Computed values

compound & space group & system & experiment & theory & theoretical direct band gap [eV] \\
\hline
MoO$_{3}$-II & - & - & MoO3 (orthorhombic alpha-MoO3, Pnma): smallest direct gap 3.2 eV (nanostructure, diffuse reflectance spectroscopy) & HSE06@PBE & 4.362 \\
rhombohedral Al1 Ga1 O3 & R3m, #160 & (11$\bar{2}$0) biaxial strain, ε = -1.6% & Al1 Ga1 O3 (alloy, R-3c): band gap 6.45 eV (film, XPS energy-loss onset) & WC & 3.005 \\
kalsilite (KAlSiO4) & P63 & +1% biaxial strain in the (0001) plane & - & HSE06@PBE & 6.321 \\
rhombohedral Ge1 Mg1 O3 & R32, #155 & - & Ge1 Mg1 O3 (Pbca): optical gap 5.68 eV (polycrystal, 295 K, diffuse reflectance) & DFT-PBE & 3.174 \\